First-principles data

The (101̄0) surface plane of hexagonal SnIrNp in P6̄2m, hexagonal (6.3 Å film) was studied in PBEsol+SOC, where its E_surf equals 1.62 J m-2.

Within optB88-vdW, a neutral Sn vacancy defect (VSn) (site 2 of 6) in orthorhombic Si₇GeSn₆ in Imm2, orthorhombic (28-atom cell) is found to have a calculated energy gap between occupied and unoccupied states of 0.000 eV.

The (110) surface of YScPd2 in P4/mmm (7.1 Å film) was studied in DFT-LDA, where its E_vac − EF equals 3.63 eV.

monoclinic Lu₄Te₃SO₃ in C2, monoclinic was studied in GGA-PBEsol, where its calculated VBM–CBM gap equals 0.52 eV.

Within GGA-PBEsol, a neutral Ni vacancy (next to 4 In and 8 Ni) in Ni6InSn in P4/mmm (32-atom cell, from the pure elements) is found to have an energy of formation of 1.10 eV.

Within r²SCAN, Ca substituting for Mg in MgLa2Cu4Si3 in P-4m2 (1 in 4) is found to have a substitution energy of 0.68 eV.

Within PET-OMAD-S (machine-learned potential), Mo-site W (WMo) in rhombohedral Al₂Mo₃Ti₃ in R32, rhombohedral (1 in 12) is found to have a substitution energy of 0.33 eV.

Within GGA-PBEsol, a film, in (0001) orientation, of Sn₃Cu₂ (about 13 Å thick, with Sb for the outermost Sn) is found to have an avg. NN distance rNN of 2.654 Å, a geometric thickness (center to center of the outermost atoms) of 10.83 Å and a nearest-neighbour distance from a substitution site to the rest of the slab of 2.683 Å.

A neutral Mn vacancy defect (VMn) in monoclinic NiMnNa₂O₄ in P2/m, monoclinic (32-atom cell) was studied in HSE03, where its calculated maximum bandgap in the neighbourhood of the Fermi energy equals 1.563 eV, its calculated energy gap between occupied and unoccupied states equals 1.563 eV, its cell spin magnetic moment equals 13 μ_B and its max. atomic spin moment ms equals 2.998 μ_B.

Within HSE, the (100) surface plane of tetragonal Cu₃TiHf in P4/nmm, tetragonal (4.8 Å film) is found to have an E_vac − EF of 3.92 eV.

The (0001) surface of trigonal Na3InCl6 in P-31c (18.5 Å film) was studied in r2SCAN+D4, where its E_surf equals 0.17 J m-2.

The (100) surface plane of Ga-III in I4/mmm, tetragonal (11.2 Å film) was studied in PBEsol+D3, where its E_vac − EF equals 4.22 eV. Measurements on Ga (Cmce) find a work function of 4.32 eV (polycrystal, photoelectric effect).

Ti-site Pb (PbTi) in corundum-type Ti₂O₃ (1 in 16) was studied in EV93 (remark: doubtful: the average over energy may be far from the value at the Fermi level itself, and can even change the other way), where its average DOS within approximately ±0.4 eV of the Fermi level equals 0.517 states/eV per atom.

Within r2SCAN+SOC, the (100) surface plane of tetragonal SnScTe in P4/nmm, tetragonal (10.1 Å film) is found to have an average DOS within approximately ±0.2 eV of the Fermi level of 0.556 states/eV per atom.

Ga-site Sn (SnGa) in tetragonal GaCoRhNb in I4̄m2, tetragonal (12.5% Sn) was studied in HISS, where its average DOS within approximately ±0.4 eV of the Fermi level equals 0.224 states/eV per atom.

The (101) surface plane of tetragonal GaAuZr₄ in P4/mcc, tetragonal (4.2 Å film) was studied in HSE (remark: doubtful: it includes the strain energy of another functional's geometry), where its E_surf equals 1.69 J m-2.

Si-site Mn (MnSi) in FeSi-type RuSi (1 in 16) was studied in HSE, where its calculated maximum bandgap in the neighbourhood of the Fermi energy equals 0.208 eV, its calculated energy gap between occupied and unoccupied states equals 0.208 eV, its cell spin magnetic moment equals 3 μ_B and its max. atomic spin moment ms equals 3.929 μ_B. Measurements on undoped RuSi (P213) find a band gap of 0.31 eV (activated resistivity).

A neutral Li interstitial (Liᵢ) in monoclinic Ca₅As₄P₄ in C2/m, monoclinic (26-atom cell, from the pure elements) was studied in HSE (remark: doubtful: it includes the strain energy of another functional's geometry), where its energy of formation equals 0.67 eV.

Within AM05, C-site Si (SiC) (site 5 of 6) in trigonal NbTaHfC₃ in P3m1, trigonal (1 in 24) is found to have an average DOS within approximately ±0.4 eV of the Fermi level of 0.350 states/eV per atom.

Within AM05, a neutral Ge self-interstitial (Geᵢ) in monoclinic Ge₃SSeTe in Cm, monoclinic (24-atom cell, from the pure elements) (remark: doubtful: it includes the strain energy of another functional's geometry) is found to have an energy of formation of 2.23 eV.

Within r2SCAN+SOC, the (110) surface of MgIrAgIn in F-43m (9.1 Å film) is found to have an average DOS within approximately ±0.2 eV of the Fermi level of 0.392 states/eV per atom.

The (001) surface plane of orthorhombic Zn₂PdBa in Cmcm, orthorhombic (11.3 Å film) was studied in GGA-PBEsol, where its E_surf equals 0.80 J m-2.

Within vdW-DF-C09, Si-site Al (AlSi) in orthorhombic CoZrSi in Pnma, orthorhombic (1 in 8) is found to have an average DOS within approximately ±0.4 eV of the Fermi level of 0.712 states/eV per atom.

The (110) surface plane of tetragonal Zn₂ZrSc in P4/mmm, tetragonal (4.6 Å film) was studied in PET-OMAD-S (machine-learned potential), where its E_surf equals 1.60 J m-2.